Computed values

ScRhCoSi2 (F222) by SevenNet-0 (machine-learned potential) => cell volume per atom 14.7 Å³ per atom
Ge4SiC5 (R3m), at p = 8 GPa by LDA => DOS near EF (about ±0.2 eV) 0.197 states/eV per atom
Ga6InN2As5 (Cm) by r2SCAN => density 5.661 g/cc, ⟨dNN⟩ 2.258 Å, a 12.54 Å, lattice parameter b 3.836 Å, lattice constant c 11.45 Å, interaxial angle β in the conventional cell 94.71 deg
Ti3Co5 (P4/mmm) by PET-OMat-S (machine-learned potential) => VRH shear modulus G 65.90 GPa, Hill Young's modulus EH 173.4 GPa, elastic stiffness coefficient c11 227.6 GPa, elastic stiffness coefficient c12 139.5 GPa, elastic stiffness coefficient c13 111.3 GPa, elastic stiffness coefficient c33 231.3 GPa
Mn4RhPt (F-43m) by PET-OMat-S (machine-learned potential) (remark: not the ground state) => cell volume per atom 12.4 Å³ per atom
FeMnO3 (P2_1/m), at p = 8 GPa by HSE06 => net magnetic moment μ 1.40 μB/atom
ZrNi2Si2 (I4/mmm) by r2SCAN+rVV10 => cell volume per atom 13.5 Å³ per atom; vs lab value: volume 13.61 Å³/atom (diffraction)
CdCoO2 (P4/nmm) by PBEsol (remark: not the ground state) => formation energy per atom -0.71 eV per atom